[r2SCAN meta-GGA] Y3ZrO (Pm-3m): N(E) within ~0.2 eV of EF = 1.192 states/eV per atom, Drude ħω_p (rms average over x, y and z) = 3.406 eV, directionally averaged resistivity–mean free path product = 14.28 10⁻¹⁶ Ω m²
[r2SCAN meta-GGA] AuBa2 (R-3m, no. 166), on the lattice of Ba2Pt: bulk resistivity at room temperature = 63.7 μΩ-cm
[PBEsol+SOC] Sn2Ag (C2/m, no. 12): calculated bandgap energy = 0.00 eV
[DFT (PBEsol)] AlGaCu2Se4 (I-4, no. 82): lowest Γ-point phonon frequency excluding acoustic modes (imaginary reported as negative) = 62.42 cm-1
[MN15-L] CrBa2O4 (I4/mmm, no. 139), on the lattice of Ba2MoO4: net magnetization = 0.29 Bohr magnetons per atom
[rVV10] Zn2Al2Se5 (P-3m1) (remark: doubtful): conduction-band effective mass = 0.28 m_e
[HISS] PtZr2S2Se4 (P3m1, no. 156): calculated bandgap energy = 0.88 eV
[GW (G0W0@HSE06)] Cs2SCl4IBr (I4mm, no. 107): calculated smallest direct gap = 3.833 eV
[DFT (PBEsol)] HfIn (P21/m), on the lattice of NbIn: bulk resistivity at room temperature = 38.9 μΩ-cm
[B1WC] SnHgCu2S2Se2 (Fmm2, no. 42): calculated smallest direct gap = 0.544 eV
[PET-OMat-S (machine-learned potential)] Ti2MgC (R3m, no. 160): bulk modulus K = 90 GPa
[r²SCAN+rVV10] galena (lead monosulfide) (Fm-3m, no. 225), +1.5% uniaxial strain along [110] (remark: without LO-TO splitting): maximum zone-center phonon frequency (no LO-TO splitting) = 63 cm-1; vs lab value: unstrained PbS (Fm-3m): highest zone-centre phonon = 65.04 cm⁻¹ (300 K, zone-centre TO phonon)